First-principles data

Within PBEsol, W3MoO12 (Pmm2) (+0.5% biaxial strain in the (010) plane) is found to have an average volume per atom of 14 Å³ per atom. Experimentally, PtS (P42/mmc) has a volume of 18.36 Å³/atom (diffraction). Within rSCAN, tetragonal platinum monosulfide is found to have an average volume per atom of 19 Å³ per atom. Within HSE06+D3(BJ), tetragonal Ti2SiSbTe2 (P-4m2) is found to have an average volume per atom of 19 Å³ per atom. As measured, Ca2IrO4 (P-62m) has a volume of 11.70 Å³/atom (diffraction). tetragonal Ca2IrO4 (I4/mmm) was studied in r²SCAN, where its average volume per atom equals 13 Å³ per atom. Within r²SCAN, orthorhombic VZnHgGa (Amm2) is found to have an average volume per atom of 16 Å³ per atom. As measured, unstrained VTe2 (C2/m) has a volume of 24.47 Å³/atom (diffraction). CdI2-type vanadium(IV) telluride (biaxial ε_∥ = -1.5%, (0001) plane) was studied in LDA (remark: doubtful), where its average volume per atom equals 22 Å³ per atom. rhombohedral Si7C5Ge2 (R3m) (P = 2 GPa) was studied in r2SCAN+rVV10, where its average volume per atom equals 13 Å³ per atom. Sr3CaZn4O8 (Pm) was studied in PBEsol, where its average volume per atom equals 13 Å³ per atom. CaMgSi2P4 (I-4) was studied in PBEsol, where its average volume per atom equals 21 Å³ per atom. Measurements on BaSnO3 (Pm-3m) find a volume of 13.87 Å³/atom (diffraction). Within PBEsol, rhombohedral barium tin oxide (R-3) is found to have an average volume per atom of 16 Å³ per atom. When unstrained TiH2 (Fm-3m) is measured, the volume is 7.25 Å³/atom (diffraction). delta-TiH2 (Fm-3m) (+1% uniaxial strain along [110]) was studied in PET-MAD-S 1.6 (machine-learned potential), where its average volume per atom equals 7 Å³ per atom. Within PBEsol, trigonal Sr6AgPt (P3) is found to have an average volume per atom of 43 Å³ per atom. Within PBEsol, tetragonal Cu2HgSnTe4 (I-4) is found to have an average volume per atom of 29 Å³ per atom. In experiments on unstrained Hg2SO4 (P2/c), the volume is 16.61 Å³/atom (diffraction). Within PET-OMat-S+D3(BJ) (machine-learned potential), monoclinic mercurous sulphate (P2/c) (-2.4% uniaxial deformation along [010]) is found to have an average volume per atom of 17 Å³ per atom. orthorhombic NiMo5 (Cmmm) was studied in SevenNet-l3i5 (machine-learned potential), where its average volume per atom equals 15 Å³ per atom. Within LDA, tetragonal NbCoNO (P4/nmm) is found to have an average volume per atom of 9 Å³ per atom. When NbO2 (I41/a) is measured, the volume is 11.72 Å³/atom (diffraction). Within r²SCAN, alpha-niobium(IV) oxide is found to have an average volume per atom of 12 Å³ per atom. Within MACE-MPA-0 (machine-learned potential), trigonal In2SnSTe2 (P3m1) is found to have an average volume per atom of 29 Å³ per atom. triclinic Zn4Si3GeO12 (P-1) (P = 7.5 GPa) was studied in PBEsol, where its average volume per atom equals 8 Å³ per atom. monoclinic In8AlGaP6Bi4 (C2) was studied in r²SCAN, where its average volume per atom equals 29 Å³ per atom. orthorhombic GaAl2PAs2 (Imm2) (biaxial ε_∥ = -2%, (100) plane) was studied in r²SCAN, where its average volume per atom equals 21 Å³ per atom. monoclinic C26H16Te2 (P2/c) was studied in r2SCAN+D3(BJ), where its average volume per atom equals 11 Å³ per atom. Within r²SCAN, monoclinic Pb2SrCaTe4 (P2/m) is found to have an average volume per atom of 35 Å³ per atom. When SiS2 (I-42d) is measured, the volume is 21.34 Å³/atom (diffraction). hexagonal silicon(IV) sulfide (P63/mmc) was studied in rev-vdW-DF2, where its average volume per atom equals 18 Å³ per atom.